{"formula": "Zr2Be2GeSi", "sg": "P-6m2", "xc": "PBEsol", "resistivity ρ at 300 K [μΩ·cm]": 17.6}
{"formula": "NiCuZn", "sg": "I4mm", "xc": "r2SCAN", "resistivity ρ at 300 K [μΩ·cm]": 3.8}
{"formula": "Li2AuSn", "sg": "F-43m", "xc": "PBEsol", "resistivity ρ at 300 K [μΩ·cm]": 10.0}
{"formula": "In3Pt2", "sg": "#164", "xc": "PBEsol", "resistivity ρ at 300 K [μΩ·cm]": 9.9}
{"formula": "Mg4SrSb", "sg": "#63", "xc": "r2SCAN", "resistivity ρ at 300 K [μΩ·cm]": 18.4}
{"formula": "GaCu2Ba", "sg": "#166", "xc": "PBEsol", "resistivity ρ at 300 K [μΩ·cm]": 23.6}
{"formula": "Pb2CdPd2Rh", "sg": "#65", "xc": "PBEsol", "resistivity ρ at 300 K [μΩ·cm]": 9.2}
{"formula": "Mo2NbN", "sg": "#129", "xc": "PBEsol", "resistivity ρ at 300 K [μΩ·cm]": 12.2}
{"formula": "MgIrCuBe", "sg": "F-43m", "xc": "r2SCAN", "resistivity ρ at 300 K [μΩ·cm]": 7.1}
{"formula": "hexagonal rhodium monoboride", "xc": "PBEsol", "resistivity ρ at 300 K [μΩ·cm]": 7.5}
{"formula": "Ba3Ge2C6H3", "sg": "#156", "xc": "r2SCAN", "resistivity ρ at 300 K [μΩ·cm]": 17.4}
{"formula": "PtYP", "sg": "#187", "xc": "PBEsol", "resistivity ρ at 300 K [μΩ·cm]": 30.3}
{"formula": "CaTaN2", "sg": "R-3m", "xc": "r2SCAN", "resistivity ρ at 300 K [μΩ·cm]": 63.3}
{"formula": "Au3Mg", "sg": "#194", "xc": "r2SCAN", "resistivity ρ at 300 K [μΩ·cm]": 7.2}
{"formula": "Pt2Th", "sg": "#139", "xc": "PBEsol", "resistivity ρ at 300 K [μΩ·cm]": 5.9, "expt.": "resistivity 8.5 μΩ cm (300 K)"}
{"formula": "SnNi2Mg", "sg": "#225", "xc": "r2SCAN", "resistivity ρ at 300 K [μΩ·cm]": 8.7}
{"formula": "Cd3MgBa2", "sg": "#166", "xc": "PBEsol", "resistivity ρ at 300 K [μΩ·cm]": 86.3}
{"formula": "LiBaPbSn", "sg": "Cmcm", "xc": "PBEsol", "resistivity ρ at 300 K [μΩ·cm]": 40.9}
{"formula": "Sc2TcZn", "sg": "P4/mmm", "xc": "r2SCAN", "resistivity ρ at 300 K [μΩ·cm]": 29.3}
{"formula": "GaVTiC", "sg": "#187", "xc": "PBEsol", "resistivity ρ at 300 K [μΩ·cm]": 35.8}
{"formula": "Al2Zn2Ca", "sg": "#139", "xc": "PBEsol", "resistivity ρ at 300 K [μΩ·cm]": 8.3}
{"formula": "In2CdPt3", "sg": "#191", "xc": "r2SCAN", "resistivity ρ at 300 K [μΩ·cm]": 10.5}
{"formula": "AlGa", "sg": "#36", "xc": "r2SCAN", "resistivity ρ at 300 K [μΩ·cm]": 16.2}
{"formula": "IrCoP", "sg": "#216", "xc": "r2SCAN", "resistivity ρ at 300 K [μΩ·cm]": 4.7}